First-principles data

r²SCAN+SOC run on ScIrGa2 (Cmcm), at 1.5 GPa finished: volume = 16.5 Å³ per atom
SOGGA run on Mg₂ZnCdSe₄ (Cm), under biaxial strain of +3% in the (010) plane finished: volume = 26.3 Å³ per atom
PBEsol+SOC run on PtAlPb (F-43m) finished: volume = 20.8 Å³ per atom
PET-OMAD-S+D3(BJ) (machine-learned potential) run on Mg₂SeBr₂ (P3̄m1) finished: volume = 22.6 Å³ per atom
optB88-vdW run on TiSe₂ (titanium diselenide) (P6₃mc) finished: volume = 22.9 Å³ per atom; vs observed: TiSe2 (P-3m1): volume = 21.60 Å³/atom (diffraction)
PBEsol run on CaCdO₂ (P4/mmm) finished: volume = 13.2 Å³ per atom
HSE06 run on K₂CaH₃F (Immm), under biaxial strain of -1% in the (001) plane finished: volume = 19.3 Å³ per atom
PET-OMAD-S (machine-learned potential) run on ramsdellite titanium dioxide (Pnma), pressure: 5 GPa finished: volume = 10.6 Å³ per atom; vs observed: TiO2 (Pnma) at ambient pressure: volume = 11.43 Å³/atom (diffraction)
PET-OMAD-S (machine-learned potential) run on LaIrAl₆ (P4/mmm) finished: volume = 19.1 Å³ per atom
MACE-MPA-0 (machine-learned potential) run on CsMg₄PAs₂ (P4/mmm), pressure: 1.5 GPa finished: volume = 25.1 Å³ per atom
PBEsol run on SiO₂ (silica) (C222₁), +3% [001] uniaxial strain finished: volume = 15.8 Å³ per atom; vs observed: unstrained SiO2 (C2221): volume = 15.08 Å³/atom (diffraction)
PET-OMAD-S (machine-learned potential) run on PtRhCuAl₃ (Pmm2) finished: volume = 16.0 Å³ per atom
vdW-DF run on ZnCdSSe (Cm), at 1.5 GPa finished: volume = 25.9 Å³ per atom
PBEsol run on Pt₃Cu (P4/mmm) finished: volume = 14.1 Å³ per atom
AM05 run on AuGeAs₂ (C2/m), pressure: 20 GPa finished: volume = 16.4 Å³ per atom
r2SCAN run on Pb2Sn2S3Se (R-3m), -3% uniaxial strain along [0001] finished: volume = 26.0 Å³ per atom
r²SCAN+SOC run on TaNbCo3Cu (R3m), +3% biaxial strain in the (0001) plane finished: volume = 13.1 Å³ per atom
TM run on CaAg₂SiSe₄ (I222) finished: volume = 23.5 Å³ per atom
rev-vdW-DF2 run on fluorite CdF2 (Fm-3m), -2.25% uniaxial strain along [111] finished: volume = 13.2 Å³ per atom; vs observed: unstrained CdF2 (Fm-3m): volume = 13.03 Å³/atom (diffraction)
HSE06 run on Nb₆Mo₅W (Imm2) finished: volume = 16.4 Å³ per atom
PBEsol run on ordered Cd₀.₅Hg₀.₅S (P4̄m2), 4/4 superlattice finished: volume = 25.0 Å³ per atom
PBEsol run on Sn₂HfGeN₄ (Cm), +2% [010] uniaxial strain finished: volume = 15.4 Å³ per atom
r2SCAN run on V₂Ir₃Ga (P4/mmm) finished: volume = 13.7 Å³ per atom
r2SCAN run on Hf₂TiMnAl₃ (P6mm), +2% [112̄0] uniaxial strain (remark: doubtful) finished: volume = 17.5 Å³ per atom